First-principles data

r2SCAN, Reuss's bound at 300 K run on VO2(B) (space group C2/m) finished: Reuss bulk modulus at 300 K by r2SCAN = 163.3 GPa; vs observed: VO2 (C2/m): bulk modulus 129.1 GPa (nanostructure, X-ray diffraction in a diamond anvil cell)
r²SCAN run on NiIr3(110) slab (space group I4/mmm) finished: surface energy = 2.76 J/m2